Simulation summary

compound	symmetry	system	theory	remark	maximum zone-center phonon frequency (no LO-TO splitting) [1/cm]	measured
CsCl-type LiAg	-	+2% biaxial strain in the (110) plane	PET-OMat-S (machine-learned potential)	without LO-TO splitting	312	-
MgNiP	F-43m	-	DFT (PBEsol)	without LO-TO splitting	325	-
D022 VAl3	I4/mmm	-2.4% uniaxial strain along [110], other dimensions held	DFT (r2SCAN)	without LO-TO splitting	445	-
AlB2N2P	I-4m2	-1.2% uniaxial strain along [100]	DFT (PBEsol)	without LO-TO splitting	945	-
chalcopyrite copper indium selenide	-	-	DFT (PBEsol)	without LO-TO splitting	211	highest zone-centre phonon = 212 cm⁻¹ (unpolarised far-infrared reflectivity)
LiBaBi	P63/mmc	-	PET-OMAD-S (machine-learned potential)	without LO-TO splitting	315	-
zinc-blende aluminum monophosphide	F-43m	-	PET-OMAD-S (machine-learned potential)	without LO-TO splitting	432	zone-centre TO phonon = 54.6 meV (300 K)
L12 ScGa3	Pm-3m	-2.25% biaxial strain in the (111) plane	DFT (PBEsol)	without LO-TO splitting	278	-
rock-salt NaCl	Fm-3m	-0.75% biaxial strain in the (001) plane	DFT (r2SCAN)	without LO-TO splitting	192	NaCl (Fm-3m): highest zone-centre phonon = 164 cm⁻¹ (film, far-infrared transmission)
Sc2InN3	I4/mmm	-0.75% biaxial strain in the (001) plane	DFT (PBEsol)	without LO-TO splitting	567	-
HfZrCN	P4/mmm	-	DFT (PBE)	without LO-TO splitting	538	-
RbLiS	P4/nmm	-	PET-OMAD-S (machine-learned potential)	without LO-TO splitting	382	-
diplatinum silicide	I4/mmm	-	DFT (r2SCAN)	without LO-TO splitting	333	-
NbIr3	Pm-3m	-	DFT (PBEsol)	without LO-TO splitting	173	-
ScNi	Pm-3m	at 4 GPa	DFT (PBEsol)	without LO-TO splitting	213	-
Ag2CuAl	P3m1	-	DFT (PBEsol)	without LO-TO splitting	303	-